Calculated properties

* SnReS2Se2 (No. 8): LDA net magnetic moment μ 0.12 μ_B/atom
* MnFe4B2P (No. 140): MS2 net magnetic moment μ 1.14 μ_B/atom [experimental value: MnFe4B2P (alloy, tetragonal Cr5B3 type, I4/mcm): saturation moment per atom 0.9387 μB (5 K, SQUID magnetometry)]
* iron monoantimonide (No. 63), biaxial ε∥ = +1%, (001) plane: PBEsol net magnetic moment μ 0.00 μ_B/atom
* VMnFe4 (P-6m2): PBEsol (remark: doubtful) net magnetic moment μ 1.07 μ_B/atom
* MnFeCo2 (No. 10), uniaxial [100] strain of +2%: PBE net magnetic moment μ 2.18 μ_B/atom
* Cu2CoSnSe4 (Fmm2), +0.75% shear strain between [100] and [010]: LDA net magnetic moment μ 0.00 μ_B/atom
* V2WMoS8 (No. 187), uniaxial [1-100] strain of +2%: PBE+D3(BJ) net magnetic moment μ 0.13 μ_B/atom
* NaVP2S7 (No. 5): HSE06 net magnetic moment μ 0.18 μ_B/atom
* infinite-layer SrFeO2 (No. 123), ferromagnetic order: PBE+U net magnetic moment μ 1.00 μ_B/atom
* MnTiO2Br2 (No. 25): TPSS net magnetic moment μ 0.83 μ_B/atom
* RuRh (No. 221): PBE (remark: doubtful) net magnetic moment μ 0.18 μ_B/atom
* HfWFe2 (No. 123): WC net magnetic moment μ 0.49 μ_B/atom